trigonal Cs3RbIrCuC4 (space group P3m1)
functional: DFT (PBEsol)
volume per atom: 27.3 Å3/atom

orthorhombic zirconium(IV) oxide (space group Pca21)
functional: MACE-MPA-0 (machine-learned potential)
volume per atom: 11.8 Å3/atom
experimental value: volume = 11.28 Å³/atom (diffraction)

rhombohedral boron nitride
functional: DFT (LDA)
volume per atom: 8.6 Å3/atom
experimental value: BN (F-43m): volume = 5.91 Å³/atom (diffraction)

Ga2AlSbAs2 (space group P3m1)
functional: DFT (PBEsol)
volume per atom: 24.7 Å3/atom

orthorhombic TaNbN2 (space group Pmc21)
functional: PET-OMat-S (machine-learned potential)
volume per atom: 13.2 Å3/atom

c-boron monophosphide
functional: PET-OMat-S (machine-learned potential)
volume per atom: 11.7 Å3/atom
experimental value: volume = 11.68 Å³/atom (diffraction)

hexagonal RhNi (space group P-6m2)
functional: DFT (PBEsol)
volume per atom: 12.3 Å3/atom

triclinic MoWV2O8 (space group P1)
functional: DFT (PBEsol)
remark: doubtful: this method may have relaxed the cell to another structure than the given one
volume per atom: 10.3 Å3/atom

monoclinic In3Ga3Se2Te4 (space group Cm)
functional: PBE+D3(BJ)
volume per atom: 31.0 Å3/atom

cubic Zr4CuAuSe8 (space group F-43m)
functional: GFN1-xTB (tight binding)
volume per atom: 23.7 Å3/atom

monoclinic aluminum orthotantalate (space group C2/m)
functional: MACE-MPA-0 (machine-learned potential)
volume per atom: 12.2 Å3/atom
experimental value: volume = 11.73 Å³/atom (diffraction)

monoclinic KAgGeO3 (space group C2/c)
functional: DFT (PBEsol)
volume per atom: 15.2 Å3/atom